Task: estimate the r2SCAN+rVV10 result for trigonal In3Ni2 (#164) (under biaxial strain of -1% in the (0001) plane).
Answer: density of states within about 0.2 eV of the Fermi level 0.323 states/eV per atom

Task: estimate the PBEsol result for tetragonal In2CuAsS2 (#119) (remark: doubtful).
Answer: shear modulus (Hill average) 24.91 GPa, Young's modulus (Hill average) 66.49 GPa, elastic constant C11 113.9 GPa, elastic constant C12 34.89 GPa, elastic constant C13 55.85 GPa and elastic constant C33 83.54 GPa

Task: estimate the PBE result for monoclinic ZrSi3O8 (#6).
Answer: volume 14.3 Å³/atom

Q: What does MACE-MPA-0 (machine-learned potential) give for cubic Mo3Nb (#223)?
A: The shear modulus (Hill average) is 25.49 GPa, the Young's modulus (Hill average) is 72.81 GPa, the elastic constant C11 is 270.0 GPa, the elastic constant C12 is 118.9 GPa and the elastic constant C44 is 9.72 GPa.

Experimentally, Si3N4 (amorphous) has an electron mass of 0.5 m_e (film, approximate value).
Task: estimate the PBEsol result for β-silicon nitride (-1.5% strain along [0001], no Poisson relaxation) (remark: doubtful).
Answer: mean electron effective mass 0.69 m_e

Task: estimate the PBE result for monoclinic ordered Si0.5Ge0.5O2 (#4) (under biaxial strain of +1.5% in the (001) plane).
Answer: lattice constant a 5.116 Å, lattice constant b 8.664 Å, lattice constant c 5.144 Å, density 2.766 g/cm³, mean distance to the nearest neighbour 1.648 Å and shortest distance from Si to its first shell of neighbours 1.617 Å

Task: estimate the PBEsol result for hexagonal MoTiTe4 (#187).
Answer: density of states within about 0.2 eV of the Fermi level 0.354 states/eV per atom

Q: What does WC give for orthorhombic FeMn5Ge2 (#38)?
A: The net magnetic moment is 1.12 μB/atom.

Task: estimate the PBE result for tetragonal Mn5Ta3B2 (#127).
Answer: volume 11.8 Å³/atom

Q: What does PET-MAD-S 1.6 (machine-learned potential) give for trigonal Al2NP (#156) (remark: without LO-TO splitting)?
A: The highest zone-center phonon frequency is 667 cm-1.

Task: estimate the PBEsol result for tetragonal Zr3La2Na2O10 (#139) (pressurized to 2 GPa).
Answer: hole mass (harmonic mean over directions) 1.328 m_e

Task: estimate the PBEsol result for MnFePt6 (P4/mmm) (on the lattice of MnFeNi6).
Answer: density of states within about 0.2 eV of the Fermi level 1.026 states/eV per atom, spin polarisation near the Fermi level -5.40 % and largest spin moment on one atom 3.008 μB

Measurements on Fe (Im-3m) find a volume of 11.78 Å³/atom (298 K, diffraction).
Task: estimate the MEAM (force field) result for tetragonal Fe (iron) (#139).
Answer: volume 11.7 Å³/atom

Q: What does MACE-MPA-0 (machine-learned potential) give for tetragonal CoRu2W (#123) (remark: without LO-TO splitting)?
A: The highest zone-center phonon frequency is 193 cm-1.

When unstrained AlCo2Ti (Fm-3m) is measured, the ordered moment is 0.35 μB (for Co).
Task: estimate the PBE+D2 result for tetragonal AlCo2Ti (#123) (under biaxial strain of +3% in the (110) plane).
Answer: density of states within about 0.2 eV of the Fermi level 0.618 states/eV per atom, mean Fermi velocity 2.733 10⁵ m/s, spin polarisation near the Fermi level 42.39 % and largest spin moment on one atom 0.544 μB

Experimentally, Sn4Au (Ccce) has a = 6.547, b = 11.757, c = 6.496 Å (X-ray diffraction, on the paper's own axes). Experimentally, unstrained Sn4Au (η, PtSn4 type, Aea2) has a density of 9.2 g/cm³.
Q: What does PBE give for η-Sn4Au (#68) (under biaxial strain of +0.8% in the (010) plane)?
A: The lattice constant a is 6.724 Å, the lattice constant b is 11.82 Å, the lattice constant c is 6.605 Å, the density is 8.500 g/cm³, the mean distance to the nearest neighbour is 2.909 Å and the shortest distance from Sn to its first shell of neighbours is 2.909 Å.

Measurements on ZrAl3 (I4/mmm) at ambient pressure find a volume of 17.28 Å³/atom (diffraction).
Q: What does EAM (force field) give for D023 ZrAl3 (I4/mmm) (at 8 GPa)?
A: The volume is 16.9 Å³/atom.

Q: What does RPBE give for tetragonal Li6NBr3 (#87)?
A: The calculated band gap is 2.35 eV.

Q: What does HSE06@PBE give for PbSnO2 (P4/nmm) (+0.8% biaxial strain in the (001) plane)?
A: The calculated smallest direct gap is 2.550 eV.

Q: What does LDA give for orthorhombic LiAgS (#63) (under biaxial strain of +1% in the (010) plane)?
A: The energy relative to the unstrained cell is 0.378 meV/atom and the mean in-plane stress, positive in tension is 0.449 GPa.

Q: What does HSE06@PBE give for orthorhombic ordered Sn0.25Si0.75C (#38) (under uniaxial strain of +0.8% in the [100] direction)?
A: The calculated smallest direct gap is 2.136 eV.

Experiment gives unstrained PbTiO3 (P4mm) a volume of 12.68 Å³/atom (298 K, diffraction).
Task: estimate the PBEsol+U result for tetragonal PTO (under biaxial strain of +2.4% in the (001) plane).
Answer: volume 12.6 Å³/atom

Q: What does PBE give for orthorhombic NiCoSrBaO5 (#47) (pressurized to 8 GPa)?
A: The volume is 12.3 Å³/atom.

Experimentally, Bi2Se3 (R-3m) has a volume of 28.38 Å³/atom (diffraction).
Task: estimate the GFN1-xTB (tight binding) result for rhombohedral Bi2Se3 (R-3m).
Answer: volume 25.7 Å³/atom

Task: estimate the PBEsol result for cubic NiFe3N (#221) (pressurized to 3 GPa).
Answer: volume 10.0 Å³/atom

Task: estimate the PBE result for trigonal Cr3O (#163) (under uniaxial strain of +1.2% in the [0001] direction).
Answer: calculated band gap 0.00 eV

Task: estimate the r2SCAN result for rhombohedral Pt4NaSb2 (#166).
Answer: density 12.43 g/cm³, mean distance to the nearest neighbour 2.703 Å, lattice constant a 4.466 Å, lattice constant c 24.29 Å and mean distance from the Pt site to its first shell of neighbours 2.940 Å

Task: estimate the SCAN result for trigonal Ti2ZrN3 (#164).
Answer: density of states within about 0.2 eV of the Fermi level 0.349 states/eV per atom

Task: estimate the LDA result for hexagonal Mo3NbTe8 (#187).
Answer: formation energy -0.27 eV/atom

Q: What does PBE0+D3(BJ)-ATM give for orthorhombic ordered Mg0.4Cd0.2Zn0.4Te (#44) (under biaxial strain of -1.5% in the (010) plane)?
A: The calculated band gap is 3.02 eV.

Q: What does r2SCAN give for TiCo2PdSi8 (P4/mmm) (remark: doubtful: it includes the strain energy of another functional's geometry)?
A: The formation energy is -0.31 eV/atom.

Q: What does PBEsol give for Ba3ZrTi2O9 (P4/mmm) (-1.2% biaxial strain in the (001) plane)?
A: The strain normal to the (001) plane is 0.752 %.